Simulation summary

compound, symmetry, case, theory, remark, calculated smallest direct gap [eV], lab value
rock-salt GaN, Fm-3m, -, PBE0@PBE, -, 4.585, "GaN (2H, P63mc): band gap 3.39 eV (300 K)"
Bi2BrICl4, -, "sheet, +1% biaxial strain in its plane", DFT (PBE), -, 3.116, -
rhombohedral Li2NbO6Ta, R-3, "+2% biaxial strain in (0001), no Poisson relaxation", PBE0@PBE, -, 5.488, -
monoclinic Ge2O8SiSn, C2/m, [001] axis strained uniaxially by +1%, HSE06@PBE, -, 3.698, -
hexagonal KTe, P-62m, -, DFT (LDA), doubtful: the gap is so narrow that the bands may be crossed or inverted, 0.823, -
SrZnSn2O6, P4/mmm, -, DFT (PBE), -, 1.024, -
NaGe3P3, Pmc21, -, DFT (PBE), -, 1.421, -
trigonal LaLuO3, P3m1, -, DFT (PBE), -, 4.494, "LaLuO3 (Pnma): optical gap 5.6 eV (at an unstated temperature, on a single crystal)"
GeS, -, "nanosheet, ε = +1.5% along the shortest lattice translation, zero transverse strain", PBE+D3, -, 2.095, -
trigonal SSeZn2, P3m1, [0001] axis strained uniaxially by -1.5%, TASK, -, 3.261, -
BiSbS2I2, Pmn21, +0.5% uniaxial strain along [100], HSE06+D3(BJ), -, 2.351, -
trigonal SSe5Sn3, P3m1, -, optB88-vdW, -, 0.499, "SSe5Sn3 (alloy, P-3m1): optical gap 1.41 eV (300 K, piezoreflectance)"
Pb2SeTe, P4/mmm, "+1.5% uniaxial strain along [110], other dimensions held", BLYP, -, 0.359, "unstrained PbSe0.5Te0.5 (alloy, Fm-3m): band gap 0.3 eV (300 K, optical gap)"
trigonal CdS2Zn, P3m1, -, PBEsol+D3, -, 1.392, -
tetragonal BaO2, -, [100] axis strained uniaxially by +2%, WC, -, 1.984, -
tetragonal InLiO2, I41/amd, +2.4% biaxial strain parallel to (100), DFT (LDA), -, 2.433, -
orthorhombic Ge2HfO8Sn, Cmm2, +2.4% biaxial strain parallel to (010), HSE06@PBE, -, 3.022, -
monoclinic S3Ti, P21/m, -, GW (G₀W₀@PBE), "doubtful: the step to a band edge, which was taken from another method's bands, may not hold here", 0.990, "band gap 0.9 eV (77 K, photocurrent spectroscopy)"
cubic AlCoMnNb, F-43m, "-1.5% biaxial strain in (001), no Poisson relaxation", PBEsol0, "doubtful: the step to a band edge, which was taken from another method's bands, may not hold here", 1.835, -
monoclinic AgO3V, C2/c, -, DFT (PBE), -, 2.042, -
rhombohedral BaMgSe2, R-3m, at 2 GPa, DFT (LDA), -, 1.835, -
rhombohedral GeIn2MgO6, R3, lattice parameters set to CdIn2GeO6 values, HSE06@PBE, -, 3.084, -
ScGaN2, Cm, -, hybrid DFT (HSE06), -, 3.283, -
cubic LaAlO3, Pm-3m, +2.25% shear strain between [001] and [110], DFT (PBE), -, 3.527, "unstrained LaAlO3 (R-3c): band gap 5.6 eV (single crystal, optical measurement)"
tetragonal CdSe2Zn, P-4m2, -, PBE0, -, 2.565, "CdSe2Zn (alloy, F-43m): band gap 2.1 eV (experimental value quoted from Adachi's 2009 compilation)"
hexagonal GaLuO3, P63/mmc, "+1% biaxial strain in (0001), no Poisson relaxation", HSE06@PBE, -, 4.575, -
2H-AgGaO2, -, -1.2% biaxial strain parallel to (0001), GW (G₀W₀@PBE), -, 2.789, unstrained AgGaO2 (Pna21): band gap 2.19 eV (powder)
tetragonal YOCl, P4/nmm, -, hybrid DFT (HSE06), -, 6.553, -
NaCl-type AgCl, -, "+2.4% biaxial strain in (111), no Poisson relaxation", DFT (r2SCAN), -, 3.385, "unstrained AgCl (Fm-3m): smallest direct gap 5.15 eV (single crystal, direct transition at zone centre)"
Lu4Ti3O12, R-3, at 4 GPa, DFT (PBEsol), -, 2.708, -
orthorhombic Hf2O6Zr, Immm, at 6 GPa, DFT (r2SCAN), -, 4.135, -
trigonal HgSe4Zn3, P3m1, -, PBE0@PBE, -, 1.820, -